Simulation summary

We ran DFT-PBEsol on Sc$_{2}$GaAlO$_{6}$ in Cm and found that its mass per unit volume is 4.282 g/cc, its mean nearest-neighbor separation is 1.897 Å, its lattice parameter a is 12.07 Å, its lattice constant b is 3.160 Å, its lattice constant c is 5.772 Å and its conventional unit cell angle β is 95.31 °.
When VSn2S5Se in P3m1 (-0.8% uniaxial strain along [1-100]) is calculated with DFT (LDA), the N(E) within ~0.2 eV of E$_{F}$ is 0.251 states/eV per atom, the spin polarization ratio near the Fermi energy is 89.10 % and the maximum spin magnetic moment on a single atom is 1.147 Bohr magnetons.
When TiSiO4 in P2 is calculated with rigid-ion Morse (force field), the mean atomic volume is 16 Å^3/atom.
When Na$_{2}$TaNbO$_{6}$ in R3 is calculated with DFT (LDA), the polycrystalline shear modulus in the Voigt-Reuss-Hill approximation is 75.44 GPa, the VRH Young's modulus is 193.1 GPa, the elastic modulus C$_{11}$ is 263.3 GPa, the elastic modulus C$_{12}$ is 86.57 GPa and the elastic modulus C$_{13}$ is 95.15 GPa.
When AlGaN2 in Pmma is calculated with rev-vdW-DF2, the theoretical band gap E$_{g}$ is 1.5 eV.
We ran DFT-PBE on Na2Ga2S3Se in Pm and found that its mean atomic volume is 23 Å^3/atom.
We ran PBE+D3(BJ) on SnSSe in C2/m and found that its mean atomic volume is 24 Å^3/atom.
When Pt$_{6}$SiGe$_{2}$ in P$\bar{6}$ is calculated with DFT-PBEsol, the formation enthalpy is -0.5 eV per atom.
We ran SevenNet-0 (machine-learned potential) on Ti$_{2}$CrN$_{3}$ in Immm (+0.8% biaxial strain in the (001) plane) and found that its total energy per atom referenced to zero strain is 1.246 meV/atom and its mean in-plane stress σ$_{∥}$ (positive = tensile) is 2.699 GPa.
When Li2SiO3 in Cmc21 (-2.4% biaxial strain in the (100) plane) is calculated with HSE06@PBE, the theoretical minimum direct energy gap is 7.902 eV.
We ran HSE06@PBE on a sheet of BiSbS3 and found that its theoretical minimum direct energy gap is 1.685 eV.
When elpasolite-type Cs$_{2}$AgInF$_{6}$ is calculated with HSE06@PBE, the theoretical band gap E$_{g}$ is 4.0 eV.
When Ba$_{2}$TiSnO$_{6}$ in P4/mmm (-2.4% uniaxial strain along [001]) is calculated with DFT-PBE (remark: doubtful), the harmonic mean of the directional hole effective masses is 1.156 m_e.
When KLiZnS2 in I-4m2 is calculated with HSE06@PBE, the theoretical band gap E$_{g}$ is 3.7 eV.
We ran DFT (LDA) on GaAl$_{3}$P$_{4}$ in Cm and found that its theoretical band gap E$_{g}$ is 1.5 eV.
When unstrained K3ZnH5 (I4/mcm) is measured, the volume is 17.83 Å³/atom (diffraction). We ran PET-OMat-S (machine-learned potential) on K$_{3}$ZnH$_{5}$ in I4/mcm (+1.5% biaxial strain in the (100) plane) and found that its mean atomic volume is 18 Å^3/atom.
When K$_{2}$TaNbO$_{6}$ in R3m is calculated with PW91 (remark: doubtful), the harmonic mean of the directional hole effective masses is 1.645 m_e.
Experiment gives Fe0.5Pd0.5 (alloy, Fm-3m) a saturation moment per atom of 1.586 μB. When FePd in R$\bar{3}$m is calculated with PW91, the total magnetic moment per atom is 1.6 μ_B/atom.
We ran DFT-PBEsol on Rh$_{2}$NiCu$_{2}$Al$_{5}$ in C2/m (+1.6% uniaxial strain along [010]) and found that its lattice parameter a is 11.53 Å, its lattice constant b is 4.072 Å, its lattice constant c is 6.957 Å, its mass per unit volume is 6.323 g/cc, its mean nearest-neighbor separation is 2.461 Å and its minimum distance from Rh to its nearest neighbors is 2.531 Å.
We ran HSE06@PBE on Cs$_{2}$CdPbBr$_{6}$ in P4/mmm (+3% biaxial strain in the (100) plane, other dimensions held) and found that its theoretical band gap E$_{g}$ is 1.5 eV.
We ran DFT-PBEsol on Bi$_{2}$MnFeO$_{6}$ in R3 (+1.5% biaxial strain in the (0001) plane) and found that its mean atomic volume is 12 Å^3/atom.
When Cd$_{2}$SSe in P3m1 (+1% uniaxial strain along [0001]) is calculated with MACE-MPA-0+D3(BJ) (machine-learned potential), the mean atomic volume is 27 Å^3/atom.
We ran MACE-MPA-0 (machine-learned potential) on Fe$_{3}$Co$_{6}$InAl$_{2}$ in Immm and found that its formation enthalpy is -0.2 eV per atom.
We ran DFT-HSE06 on a two-dimensional crystal of CrOCl and found that its maximum spin magnetic moment on a single atom is 2.930 Bohr magnetons.